Task: estimate the HSE06@PBE result for rhombohedral MgZnSe₂ [R3̄m] (pressure: 1.5 GPa).
Answer: calculated energy band gap 1.12 eV

Task: estimate the DFT (PBEsol) result for tetragonal LiNbSe₃ [P4mm].
Answer: calculated energy band gap 0.00 eV

Q: What does HSE03 give for trigonal Cu₂BrI [P3m1]?
A: The calculated energy band gap is 1.98 eV.

Q: What does PBE+D2 give for Be3CS [P3m1] (-3.6% biaxial strain in the (0001) plane)?
A: The calculated energy band gap is 1.14 eV.

Q: What does HSE06@PBE give for SiO2 [Ima2] (+1.5% uniaxial strain along [100])?
A: The calculated energy band gap is 7.45 eV.
Measurements on unstrained SiO2 (amorphous, fused silica) find a band gap of 9.0 eV (298 K).

Task: estimate the GW (G0W0 from PBE) result for trigonal zirconium disulfide [P3̄m1].
Answer: calculated energy band gap 1.47 eV
Measurements on it find a band gap of 1.82 eV.

Task: estimate the DFT (PBE) result for trigonal CdTiNSb [P3m1].
Answer: calculated energy band gap 0.44 eV

Q: What does DFT (PBEsol) give for trigonal Mg₂SSe [P3m1]?
A: The calculated energy band gap is 2.77 eV.

Q: What does mBJ give for CsTlF2 [P4/mmm]?
A: The calculated energy band gap is 4.35 eV.

Q: What does DFT (r2SCAN) give for orthorhombic LaY₂AlO₆ [Pmn2₁] (in the LaLu₂AlO₆ lattice)?
A: The calculated energy band gap is 4.43 eV.

Q: What does HSE06@PBE give for monoclinic MgZn₂O₃ [Cm] (+2% axial strain in the [010] direction)?
A: The calculated energy band gap is 3.11 eV.
When MgZn2O3 (alloy, P63mc) is measured, the band gap is 3.99 eV (film, optical transmission).

Q: What does PBE+D3(BJ) give for SnPtS4 [P3m1]?
A: The calculated energy band gap is 0.71 eV.

Task: estimate the DFT (PBEsol) result for hexagonal SrLiSn [P6₃/mmc] (biaxially strained by +0.5% in the (0001) plane).
Answer: calculated energy band gap 0.00 eV

Q: What does HSE06@PBE give for monoclinic GeSi₂N₄ [Pm] (-3% axial strain in the [100] direction)?
A: The calculated energy band gap is 5.15 eV.

Q: What does DFT (LDA) give for C14 YOs2 [P63/mmc] (-1.5% biaxial strain in the (0001) plane)?
A: The calculated energy band gap is 0.00 eV.
Experimentally, unstrained YOs2 (C14, P63/mmc) has a band gap of 0 eV (a metal, no gap).

Q: What does optB86b-vdW give for Hf5NbCN5 [P3m1] (at 16 GPa)?
A: The calculated energy band gap is 0.00 eV.

Q: What does DFT (PBE) give for HfCo2 [Fd-3m] (at 12 GPa)?
A: The calculated energy band gap is 0.00 eV.

Task: estimate the GW (G0W0 from PBE) result for cubic strontium titanate (+1.5% axial strain in the [111] direction).
Answer: calculated energy band gap 3.13 eV
Measurements on unstrained SrTiO3 (Pm-3m) find a band gap of 3.2 eV (powder, photoelectrochemical photocurrent spectrum).

Task: estimate the hybrid DFT (HSE06) result for cubic rubidium hexafluorosilicate (+0.5% axial strain in the [001] direction).
Answer: calculated energy band gap 9.12 eV

Task: estimate the PBEsol+D3(BJ) result for rhombohedral MgAl₂As₂ [R3̄m].
Answer: calculated energy band gap 0.00 eV

Task: estimate the DFT (r2SCAN) result for hexagonal HfZr [P6̄m2] (+3% (0001) biaxial strain, out-of-plane dimension fixed).
Answer: calculated energy band gap 0.00 eV

Q: What does HSE06@PBE give for a 2D slab of In₆Se₅S (biaxially strained in plane by +1.2%)?
A: The calculated energy band gap is 2.22 eV.

Task: estimate the PBE0 result for tetragonal tin dioxide [P4₂/nmc].
Answer: calculated energy band gap 3.32 eV
When SnO2 (tetragonal) is measured, the band gap is 3.6 eV (bulk value).

Q: What does optB88-vdW give for L12 Ni₃Ge [Pm3̄m]?
A: The calculated energy band gap is 0.00 eV.

Task: estimate the SCAN result for tetragonal BaRhAgAs₂ [I4̄m2] (+3% (001) biaxial strain, out-of-plane dimension fixed).
Answer: calculated energy band gap 0.00 eV

Task: estimate the MS2 result for tetragonal InBP₂ [P4̄m2].
Answer: calculated energy band gap 0.23 eV

Q: What does DFT (PBE) give for MgZn7O8 [Pm]?
A: The calculated energy band gap is 0.98 eV.

Q: What does GW (G0W0 from PBE) give for WMoS2Te2 [P3m1] (at 2 GPa)?
A: The calculated energy band gap is 0.58 eV.

Task: estimate the DFT (PBE) result for tetragonal ditantalum silicide [I4/mcm].
Answer: calculated energy band gap 0.00 eV
Experimentally, it has a band gap of 0 eV (metallic, no gap).

Task: estimate the DFT (r2SCAN) result for orthorhombic sodium bromide [Cmcm].
Answer: calculated energy band gap 4.53 eV
In experiments on NaBr (Fm-3m), the band gap is 7.1 eV.

Task: estimate the GW (G0W0 from PBE) result for tetragonal zirconium titanate [I4₁/a].
Answer: calculated energy band gap 4.89 eV
When ZrTiO4 (alloy, Pbcn) is measured, the band gap is 3.65 eV (diffuse reflectance at room temperature).

Q: What does DFT (PBE) give for trigonal PtCdAl₂ [P3̄m1] (in the PtZnAl₂ lattice)?
A: The calculated energy band gap is 0.00 eV.